Simulation summary

* MgCu2GeTe4 [I-42m], under 6 GPa pressure: HISS theoretical band-gap energy 1.38 eV
* Fe3PbSn2 [P6/mmm]: PBEsol (remark: not the ground state) theoretical band-gap energy 0.00 eV
* ordered Mg0.25Zn0.75O [Cmmm]: PBEsol+D3(BJ) theoretical band-gap energy 1.28 eV; vs observed: Mg0.25Zn0.75O (alloy, wurtzite, P63mc): band gap = 3.8 eV (film, 300 K, optical absorption)
* 2H-WSe2 [P63/mmc], +3% shear strain between [11-20] and [0001]: HSE06+D3(BJ) theoretical band-gap energy 1.49 eV; vs observed: unstrained WSe2 (P63/mmc): band gap = 1.2 eV (indirect)
* BaCdO2 [R-3m]: HSE06 theoretical band-gap energy 2.96 eV
* Cr3Si-type Nb3Si, biaxially strained by +3% in the (001) plane, cell otherwise fixed: rev-vdW-DF2 theoretical band-gap energy 0.00 eV; vs observed: unstrained Nb3Si (Pm-3n): band gap = 0 eV (a metal, no gap)
* Nb4C3N [Cmmm]: HSE06 theoretical band-gap energy 0.00 eV
* Cd3PbSe4 [Pmmm], at the lattice parameters of Ca3PbSe4: r²SCAN theoretical band-gap energy 0.00 eV
* hawleyite (cadmium sulphide), uniaxial strain ε = -1% along [110]: HSE06 theoretical band-gap energy 1.87 eV; vs observed: unstrained CdS (zincblende, F-43m): band gap = 2.4 eV (300 K, direct)
* SrMgAsO4F [C2/c]: r²SCAN theoretical band-gap energy 4.99 eV
* ordered GaP0.75As0.25 [P3m1]: PBEsol theoretical band-gap energy 0.94 eV; vs observed: GaP0.75As0.25 (alloy, F-43m): band gap = 2.12 eV (300 K, indirect, single-crystal epitaxial film, optical measurement)
* Mg3MoP4 [Pmn2_1], uniaxial strain ε = -0.5% along [100]: B1WC theoretical band-gap energy 1.45 eV
* Hf4CuZnN2 [P-6m2]: HISS+SOC theoretical band-gap energy 0.00 eV
* Li3Au3HF5 [Cm]: HSE06 theoretical band-gap energy 1.86 eV
* IrPt2 [C2/m]: HISS theoretical band-gap energy 0.00 eV
* Fe6Ir2RhAu3 [C2/m]: HSE06 theoretical band-gap energy 0.00 eV
* Zn2AsI [I-42d]: PBEsol theoretical band-gap energy 1.21 eV
* MnW3V8 [P-4m2]: AM05 theoretical band-gap energy 0.00 eV
* silicon monosulfide [Cmc2_1]: HSE06+D3(BJ) theoretical band-gap energy 0.71 eV
* Hf5Pt3 [P-4m2]: HSE06 theoretical band-gap energy 0.00 eV
* TiAl2 [Cmcm], at the lattice parameters of MoAl2: LDA (VWN) theoretical band-gap energy 0.00 eV
* VPt [P4/mmm], +1% biaxial strain in the (001) plane: LDA theoretical band-gap energy 0.00 eV
* LiTiPtAl [F-43m]: PBEsol+DMFT theoretical band-gap energy 0.94 eV
* Al4AsO3 [I4/mmm]: HISS theoretical band-gap energy 0.00 eV
* Ga3AlBi3As [Pm]: r²SCAN theoretical band-gap energy 0.00 eV
* SiGe2P3 [P-1]: PBEsol+D3(BJ) theoretical band-gap energy 0.00 eV
* RbBrF2 [P6_3/mmc]: DD-RSH-CAM theoretical band-gap energy 8.04 eV
* ordered Cs0.5K0.5HS [Pm], biaxially strained by +1% in the (100) plane: HSE06 theoretical band-gap energy 4.02 eV
* MgZnSe2 [P-4m2]: HSE06 theoretical band-gap energy 2.91 eV
* W5Mo [P-3m1]: r²SCAN theoretical band-gap energy 0.00 eV
* PbHgS2 [P3m1], at the lattice parameters of CdHgS2: v2-sregTM theoretical band-gap energy 0.19 eV
* TlAsSe2 [R3m]: HSE06 theoretical band-gap energy 0.96 eV